{"compound": "cubic CrCo2Al", "space_group": "Fm-3m", "method": "r²SCAN", "average volume per atom [Å^3/atom]": 11.4}
{"compound": "tetragonal Hf4PtPd", "space_group": "P4/mmm", "method": "LDA", "average volume per atom [Å^3/atom]": 18.3}
{"compound": "rhombohedral IrPd", "space_group": "R-3m", "method": "vdW-DF2", "average volume per atom [Å^3/atom]": 16.2}
{"compound": "cubic CoSn2", "space_group": "Fm-3m", "method": "r²SCAN", "average volume per atom [Å^3/atom]": 19.3, "measured": "CoSn2 (I4/mcm): volume 18.42 Å³/atom (diffraction)"}
{"compound": "Ca2La4Pd5Pt", "space_group": "I4/mmm", "method": "r²SCAN", "average volume per atom [Å^3/atom]": 23.7}
{"compound": "Pb2Br2ICl", "space_group": "Pm", "method": "optPBE-vdW", "average volume per atom [Å^3/atom]": 38.1}
{"compound": "rhombohedral Ru2GeO", "space_group": "R3m", "method": "r2SCAN+rVV10", "average volume per atom [Å^3/atom]": 12.9}
{"compound": "Pb2CaSbBr2Cl", "space_group": "P4/mmm", "method": "HSE06", "average volume per atom [Å^3/atom]": 34.4}